Compound, Space group, System, Functional, Remark, Result, experiment
tin(IV) sulfide, #227, at a pressure of 2 GPa, DFT-HSE06, -, unit-cell edge length a 10.27 Å; density 4.483 g/cm^3; average nearest-neighbour interatomic distance 2.549 Å; d_min(Sn–first shell) 2.549 Å; longest Sn bond length in the first coordination shell 2.549 Å; volume change -4.061 %, "SnS2 (berndtite, P-3m1) at ambient pressure: density = 4.5 g/cm³ (synthetic)"
ordered Ta0.5Nb0.5WCo4, #156, -4.5% [1-100] uniaxial strain, DFT-r2SCAN, -, unit-cell edge length a 4.535 Å; lattice parameter c 7.737 Å; density 13.03 g/cm^3; average nearest-neighbour interatomic distance 2.378 Å; d_min(Ta–first shell) 2.550 Å; longest Ta bond length in the first coordination shell 2.895 Å, -
Na2SiSe3, #36, -, DFT-HSE06, -, unit-cell edge length a 13.58 Å; b-axis length 8.098 Å; lattice parameter c 6.080 Å; density 3.089 g/cm^3; average nearest-neighbour interatomic distance 2.473 Å; d_min(Na–first shell) 2.924 Å, -
C10H10Cl4N2Pt, C2/m, at 3 GPa, r2SCAN+D3(BJ), -, unit-cell edge length a 9.588 Å; b-axis length 11.38 Å; lattice parameter c 6.612 Å; density 2.971 g/cm^3; average nearest-neighbour interatomic distance 1.319 Å; d_min(C–first shell) 1.075 Å, "C10H10Cl4N2Pt (C2/m): b = 11.695 Å (single crystal, 173 K, single-crystal X-ray diffraction, on the paper's own axes)"
SrCu2O2, #141, +1.5% [110] uniaxial strain, DFT-HSE06, -, unit-cell edge length a 5.530 Å; lattice parameter c 9.803 Å; density 5.466 g/cm^3; average nearest-neighbour interatomic distance 1.967 Å; d_min(O–first shell) 1.846 Å; longest O bond length in the first coordination shell 1.846 Å, "unstrained SrCu2O2 (I41/amd): a = 5.48, c = 9.82 Å, density = 5.54 g/cm³ (single crystal, X-ray density, X-ray diffraction)"
C2H8FN4O4P, #9, at a pressure of 3 GPa, r2SCAN+D3(BJ), -, unit-cell edge length a 6.591 Å; b-axis length 6.520 Å; lattice parameter c 15.29 Å; density 2.083 g/cm^3; average nearest-neighbour interatomic distance 1.148 Å; d_min(H–first shell) 1.007 Å, "C2H8FN4O4P (Cc): a = 6.657, b = 6.995, c = 16.288 Å (single crystal, 119.8 K, single-crystal X-ray diffraction, on the paper's own axes)"
rock-salt CdS, Fm-3m, -, DFT-HSE06, -, unit-cell edge length a 5.459 Å; density 5.899 g/cm^3; average nearest-neighbour interatomic distance 2.729 Å; d_min(S–first shell) 2.729 Å; longest S bond length in the first coordination shell 2.729 Å, "a = 5.464 Å (powder); CdS (hexagonal, P63mc): density = 4.8 g/cm³"
BaLa2Co, #166, -, DFT-PBEsol, -, unit-cell edge length a 4.033 Å; lattice parameter c 29.58 Å; density 5.667 g/cm^3; average nearest-neighbour interatomic distance 3.061 Å, -
XeC2O4F2, #12, -4.5% biaxial strain parallel to (100), rVV10, -, unit-cell edge length a 6.615 Å; b-axis length 9.586 Å; lattice parameter c 4.599 Å; density 2.939 g/cm^3; average nearest-neighbour interatomic distance 1.467 Å; d_min(Xe–first shell) 2.056 Å, -
1T''-niobium(IV) telluride, -, -1% biaxial strain parallel to (100), DFT-r2SCAN, doubtful, unit-cell edge length a 15.16 Å, "NbTe2 (C2/m): a = 19.39, b = 3.64, c = 9.38 Å (powder, X-ray diffraction, on the paper's own axes)"
Mn3Co2IrSi6, #12, -, DFT-r2SCAN, -, "unit-cell edge length a 7.971 Å; b-axis length 5.547 Å; lattice parameter c 6.193 Å; density 8.180 g/cm^3; average nearest-neighbour interatomic distance 2.376 Å; ∠(a, c) of the conventional cell 107.4 °", -
CrPd3, #139, -1.6% biaxial strain parallel to (001), DFT-PBEsol, -, unit-cell edge length a 3.783 Å; lattice parameter c 15.56 Å; density 11.07 g/cm^3; average nearest-neighbour interatomic distance 2.675 Å; d_min(Pd–first shell) 2.675 Å; longest Pd bond length in the first coordination shell 2.726 Å, -
graphite (carbon), #194, +1.5% [1-100] uniaxial strain, r2SCAN+rVV10, -, unit-cell edge length a 2.484 Å; lattice parameter c 6.660 Å; density 2.262 g/cm^3; average nearest-neighbour interatomic distance 1.423 Å; d_min(C–first shell) 1.423 Å; longest C bond length in the first coordination shell 1.437 Å, "unstrained C (graphite, P63/mmc): a = 2.46, c = 6.74 Å; unstrained C (lonsdaleite (hexagonal diamond), P63/mmc): density = 3.51 g/cm³ (calculated density)"
Sn2Ge4SeTe5, #12, -, DFT-PBEsol, -, "unit-cell edge length a 13.98 Å; b-axis length 4.212 Å; lattice parameter c 11.97 Å; density 6.475 g/cm^3; average nearest-neighbour interatomic distance 2.921 Å; ∠(a, c) of the conventional cell 115.1 °", -
Ta2O5, Pmmn, -0.5% uniaxial strain along [100], DFT-PBEsol, -, unit-cell edge length a 3.826 Å; b-axis length 13.05 Å; lattice parameter c 3.867 Å; density 7.600 g/cm^3; average nearest-neighbour interatomic distance 1.930 Å; d_min(Ta–first shell) 1.903 Å, unstrained Ta2O5 (phase not stated): density = 8.2 g/cm³ (given as specific gravity)
C2H12Ga2N2, #14, at a pressure of 0.5 GPa, HSE06+D3, -, unit-cell edge length a 4.927 Å; b-axis length 7.113 Å; lattice parameter c 10.54 Å; density 2.037 g/cm^3; average nearest-neighbour interatomic distance 1.228 Å; d_min(N–first shell) 1.019 Å, -
SnSiCo6Ge4, P6/mmm, -, DFT-PBEsol, -, unit-cell edge length a 4.989 Å; lattice parameter c 7.624 Å; density 7.993 g/cm^3; average nearest-neighbour interatomic distance 2.406 Å, -
PtCu2, #12, at a pressure of 16 GPa, DFT-r2SCAN, -, unit-cell edge length a 9.103 Å; b-axis length 2.684 Å; lattice parameter c 6.215 Å; density 14.94 g/cm^3; average nearest-neighbour interatomic distance 2.456 Å; mean Pt-site bond distance (CN = 12) 2.627 Å, -
RuSn2, #140, -, DFT-r2SCAN, -, unit-cell edge length a 6.379 Å; lattice parameter c 5.771 Å; density 9.572 g/cm^3; average nearest-neighbour interatomic distance 2.790 Å, "a = 6.389, c = 5.693 Å (diffraction)"
ordered KTa0.5Nb0.5O3, #8, -, DFT-r2SCAN, -, "unit-cell edge length a 5.675 Å; b-axis length 5.665 Å; lattice parameter c 7.995 Å; density 5.789 g/cm^3; average nearest-neighbour interatomic distance 2.090 Å; ∠(a, c) of the conventional cell 90.08 °", -
BaCaNH, P63mc, +2.4% uniaxial strain along [0001], DFT-HSE06, -, unit-cell edge length a 4.278 Å; lattice parameter c 9.914 Å; density 4.067 g/cm^3; average nearest-neighbour interatomic distance 2.435 Å; d_min(Ba–first shell) 2.479 Å; mean transverse strain ε_trans -0.386 %, -
PbSn2Se3, #71, +0.75% biaxial strain parallel to (001), DFT-r2SCAN, -, unit-cell edge length a 4.321 Å; b-axis length 6.118 Å; lattice parameter c 12.81 Å; density 6.681 g/cm^3; average nearest-neighbour interatomic distance 3.015 Å; d_min(Se–first shell) 3.000 Å, -
RbTe, P-62m, at 1 GPa, DFT-HSE06, -, unit-cell edge length a 9.855 Å; lattice parameter c 6.430 Å; density 3.925 g/cm^3; average nearest-neighbour interatomic distance 3.218 Å; d_min(Rb–first shell) 3.627 Å; longest Rb bond length in the first coordination shell 3.705 Å, -
boron subarsenide, #166, -, DFT-PBEsol, -, unit-cell edge length a 6.131 Å; lattice parameter c 11.85 Å; density 3.610 g/cm^3; average nearest-neighbour interatomic distance 1.782 Å; d_min(B–first shell) 1.726 Å; longest B bond length in the first coordination shell 1.996 Å, "a = 6.142, c = 11.892 Å (hexagonal), density = 3.583 g/cm³ (boron carbide type, rhombohedral, 300 K, X-ray)"